Computed values

formula, space group, system, theory, result, expt.
orthorhombic chromium orthovanadate, Cmcm, start: r²SCAN, G₀W₀@r2SCAN, r2SCAN+G0W0 band gap 3.11 eV; minimum spin-conserving direct band gap (r2SCAN+G0W0) 3.25 eV; spin splitting of the conduction band edge (r2SCAN+G0W0) 0.00 eV; energy separation between the spin-up and spin-down valence band maxima in single-shot GW starting from r2SCAN 0.00 eV, "optical gap = 2.62 eV (from a Tauc plot for direct transitions, at room temperature, by optical absorption, on a pressed polycrystalline pellet)"
TaWMo, Fmm2, (010) surface, r2SCAN meta-GGA, WF 4.72 eV, -
Ca8Y7Bi8ZrSe32, C2/m, -, r2SCAN meta-GGA, volume 28.6 Å³/atom, -
Pb4Bi2S7, Cmcm, -, r2SCAN+rVV10, volume 26.0 Å³/atom, -
Tb2Ta3Si4, P21/c, -, r2SCAN meta-GGA, ρ 10.08 g/cm^3; formation energy with respect to competing phases -45 meV atom⁻¹; total DOS at the Fermi energy 0.42 per eV per atom, -
Ca5Ge3O, I4/mcm, -, r2SCAN meta-GGA, volume 24.5 Å³/atom, -
HfIrCu, Imma, (110) surface, r2SCAN meta-GGA, γ_surf 2.14 J/m2, -
Ti4Sb2O11, C2/c, -, HSE06 hybrid DFT, electron complexity factor (HSE06) 2.2; HSE06 conduction-band effective mass in the light-mass direction 0.66 m0; largest principal electron effective mass (HSE06) 9.51 m0; minimum vertical separation between the two lowest conduction bands near the CBM (HSE06) 0.00 eV; assured electron complexity factor (HSE06) 2.2; assured DOS mass m_d* for electrons from HSE06 2.58 m0, -
Ca4Al2Si2O11, C2, -, r2SCAN+rVV10, E_f -3.35 eV/atom, -
BiSe2, C2/m, "neutral Se vacancy, Se-rich", HSE06+D3, E_form 0.93 eV, -
Sc3IrO6, R-3, Li on Sc's site, "r2SCAN, against HSE06's band edges", "deepest defect transition level, from the nearer of the VBM and CBM 1.26 eV", -
Y2PbS, I41/amd, face: (0 0 1), "a learned potential, on slabs that it relaxed and DFT didn't", "Wulff-averaged surface energy from slabs optimized by a machine learning interatomic potential without DFT relaxation 0.73 J/m2; Wulff area fraction of the main facet family from slabs relaxed with a machine-learning potential but not with DFT 68 %; equilibrium morphology flatness from MLFF-optimised slabs without DFT re-optimisation 1; elongation of the Wulff polyhedron based on surface slabs relaxed by a machine-learned force field instead of DFT 1.08; equilibrium morphology sphericity (slabs optimised by ML potential, not by DFT) 0.81; area fraction of {001} facets in the Wulff shape (MLIP-relaxed slabs, no DFT relaxation) 31.6 %", -
ZrMo2O8 (zirconium molybdate), C2/m, -, r2SCAN+rVV10, E_f -2.55 eV/atom, -
ZrBi, Cmcm, -, DFT-LDA, ρ 10.42 g/cm^3; formation energy with respect to competing phases 12 meV atom⁻¹; total DOS at the Fermi energy 0.62 per eV per atom, -
CaFe2O4-type magnesium aluminum oxide, -, -, r2SCAN meta-GGA, E_f -3.18 eV/atom, "MgAl2O4 (spinel, Fd-3m): formation enthalpy = -552.8 kcal/mol (298 K)"
langasite-type La3Ga5SnO14, -, -, "the study of doping limits (r2SCAN, against HSE06's band edges)", depth of the n-type pinning level below the bottom of the conduction band 1.31 eV; VBM-referenced Fermi energy at the hole-doping limit 1.79 eV, -
rhombohedral BiFeO3, R3c, "neutral Fe vacancy, Fe-rich", r2SCAN+U, E_form 6.39 eV, -
Cr2TiO5, C2/c, -, HSE06 hybrid DFT, theoretical band gap E_g 3.26 eV, -
(120)-oriented Ti5Si4 surface, Pnma, -, r2SCAN meta-GGA, γ_surf 2.12 J/m2, -
AgCuAl2Te4, I-4, -, HSE06+D3, theoretical lowest direct bandgap 2.33 eV; theoretical fundamental gap including spin–orbit effects 2.12 eV; ρ 5.51 g/cm^3; formation energy with respect to competing phases 6 meV atom⁻¹, -
MgZr8, Cmcm, -, r2SCAN meta-GGA, magnetization M 0.00 μB per atom, -
Cs2CaF4, I4/mmm, -, r2SCAN meta-GGA, magnetization M 0.00 μB per atom, -
Sr5Sn2As6, Pbam, start: r²SCAN, GW (G₀W₀@r2SCAN), theoretical band gap E_g 0.87 eV, -
Hf2CoP, P21/m, -, r2SCAN meta-GGA, theoretical band gap E_g 0.00 eV, -
(130)-oriented Ir3Ge2 surface, Cmcm, -, RPBE, "energy of hydrogen adsorption with the revised Perdew–Burke–Ernzerhof (RPBE) functional -0.73 eV; OH adsorption energy using the revised PBE functional of Hammer, Hansen and Nørskov -0.02 eV; ΔE_H* − ΔE_OH* from RPBE -0.71 eV", -
(100)-oriented Cu8Ga7AlO16 surface, P1, -, r2SCAN meta-GGA, γ_surf 0.93 J/m2, -
LiPbI3 (lithium lead iodide), P21/m, -, r2SCAN+rVV10, donor level depth E_C − E_D (hydrogenic model) 119.9 meV; effective donor Bohr radius a_D 6.3 angstrom; effective static dielectric constant seen by a point charge 10.6, -
Ag2InAlSe4, I-4, -, r2SCAN meta-GGA, lowest energy change on exchanging the positions of two dissimilar atoms 0.08 eV, -
InAsSe3, R3m, -, r2SCAN+rVV10, ρ 5.85 g/cm^3; formation energy with respect to competing phases 27 meV atom⁻¹; cohesive energy per atom 3.14 eV/atom, -
YInO3 (yttrium indium oxide), P63cm, "neutral O monovacancy (V_O), in the oxygen-rich limit", r2SCAN meta-GGA, E_form 3.91 eV, -
HfPtZn, Cmcm, -, GGA-PBEsol, volume 16.8 Å³/atom, -
FeAl2, Cm, nonmagnetic calculation, r2SCAN meta-GGA, volume 12.5 Å³/atom, -